monoclinic zinc phosphorus trisulfide (Zn₂P₂S₆) in #12 was studied in optB86b-vdW, where its ΔHf equals -0.45 eV/atom.
sigma-phase Ta₂Al was studied in rev-vdW-DF2, where its ΔHf equals -0.24 eV/atom. Experimentally, it has a formation enthalpy of -34.2 kJ/mol (298 K, Knudsen effusion mass spectrometry).
C14 zirconium dialuminide in #194 was studied in revPBE+D3, where its ΔHf equals -0.58 eV/atom. In experiments on it, the formation enthalpy is -168.9 kJ/mol (C14 Laves, MgZn2 type (hP12), 298 K, solution calorimetry in liquid Al).
Within r2SCAN, α-quartz-type gallium arsenate in #152 is found to have a ΔHf of -1.63 eV/atom. In the lab, GaAsO4 (P3121) shows a formation enthalpy of -240.6 kcal/mol (298 K).
orthorhombic dimolybdenum carbide was studied in revTPSS, where its ΔHf equals -0.18 eV/atom. Experiment gives it a formation enthalpy of -52.3 kJ/mol (orthorhombic, 298 K).
CdSb-type zinc monoarsenide was studied in r2SCAN+D3, where its ΔHf equals -0.19 eV/atom.
orthorhombic chromium arsenide (CrAs) in #62 was studied in vdW-DF-cx, where its ΔHf equals -0.21 eV/atom.
Within HSE06, corrected for spin-orbit coupling, cubic thallium(I) iodide is found to have a ΔHf of -0.61 eV/atom. Experiment gives TlI (Cmcm) a formation enthalpy of -123.8 kJ/mol (298 K).
rhombohedral RbTbSe₂ in #166 was studied in r2SCANh, where its ΔHf equals -2.08 eV/atom.
Within PET-OMATPES (a learned potential that was trained on r2SCAN), at its own relaxed structure and not DFT's, LBO (LiB3O5) in Pna21 is found to have a ΔHf of -2.58 eV/atom. In the lab, it shows a formation enthalpy of -2.69 eV/atom (orthorhombic, 298 K).
Na3MoO4Cl in P4/nmm was studied in revTPSS, where its ΔHf equals -1.99 eV/atom.
Within revPBE+D3, orthorhombic Er211 (BaEr₂CuO₅) in #62 is found to have a ΔHf of -2.72 eV/atom.
Within r2SCAN+rVV10, corrected for spin-orbit coupling, half-Heusler HfCoSb in F-43m is found to have a ΔHf of -0.71 eV/atom.
orthorhombic calcium stannate (CaSnO₃) in #62 was studied in r2SCAN, where its ΔHf equals -2.50 eV/atom.
stibnite antimony sulfide was studied in r2SCAN+rVV10, where its ΔHf equals -0.32 eV/atom. In the lab, Sb2S3 (Pnma) shows a formation enthalpy of -158 kJ/mol, or -0.328 eV/atom (orthorhombic).
tetragonal neodymium tetraboride (NdB₄) in #127 was studied in r2SCAN, where its ΔHf equals -0.64 eV/atom. As measured, NdB4 (P4/mbm) has a formation enthalpy of -266 kJ/mol (give or take 0.016, at 298 K).
Within PBE+D3, luberoite (Pt₅Se₄) is found to have a ΔHf of -0.29 eV/atom. In experiments on it, the formation enthalpy is -63.4 kcal/mol, or -0.305 eV/atom (298 K).
PrNi5 in P6/mmm was studied in vdW-DF2, where its ΔHf equals -0.34 eV/atom. Measurements on it find a formation enthalpy of -161 kJ/mol (298 K, uses interpolated dissolution enthalpy for Pr, aluminium solution calorimetry).
Y5Pb3 in P63/mcm was studied in r2SCANh, where its ΔHf equals -0.78 eV/atom. In the lab, it shows a formation enthalpy of -519 kJ/mol (give or take 0.037, by direct synthesis calorimetry).
monoclinic Tl₂TeI₆ in #14 was studied in r2SCAN+rVV10, where its ΔHf equals -0.42 eV/atom.
hexagonal terbium indate (TbInO₃) in #185 was studied in vdW-DF-cx, where its ΔHf equals -2.69 eV/atom.
AuCu3-type YbIn₃ was studied in SCAN, where its ΔHf equals -0.52 eV/atom.
RbCu2VS4 in Ama2 was studied in revPBE+D3, where its ΔHf equals -0.75 eV/atom.
Within OFR2, rhombohedral AgBiP₂Se₆ in #148 is found to have a ΔHf of -0.19 eV/atom.
AgVO2(IO3)2 in Pccn was studied in RPBE (remark: it relaxed far from the starting structure), where its ΔHf equals -0.70 eV/atom.
Within SCAN, trigonal TlAgSe₂ in #162 is found to have a ΔHf of 0.10 eV/atom.
Within B3LYP, tetragonal potassium azide is found to have a ΔHf of -0.04 eV/atom. Experimentally, KN3 (I4/mcm) has a formation enthalpy of -1.4 kJ/mol (298 K).
CsCl-type ScCu was studied in MACE-MPA-0 (a learned potential that was trained on PBE), at its own relaxed structure and not DFT's, where its ΔHf equals -0.28 eV/atom.
Within vdW-DF3-opt2, tetragonal Tl₄CdI₆ in #128 is found to have a ΔHf of -0.63 eV/atom.
Within r2SCANh, Na2ZnGe2S6 in Cc is found to have a ΔHf of -0.87 eV/atom.
Within OFR2, orthorhombic calcium magnesium silicide (CaMgSi) in #62 is found to have a ΔHf of -0.47 eV/atom.
Within BEEF-vdW, rock-salt chromium nitride in #225 is found to have a ΔHf of -0.46 eV/atom. In experiments on it, the formation enthalpy is -29 kcal/mol, or -0.629 eV/atom (γ).